Compound; Space group; Case; Method; Remark; Result; measured
Ca₂CdI₆; P3̄1m, no. 162; -; r²SCAN+D3(BJ); doubtful; electron band mass 0.58 m₀; -
Ag₂CdGeS₄; I4̄2m, no. 121; ε = +2% along [100], all other strain components zero; PBEsol+D3(BJ); -; theoretical direct band gap 0.471 eV; unstrained Ag2CdGeS4 (Pna21): band gap = 2.32 eV (UV/vis/NIR diffuse reflectance)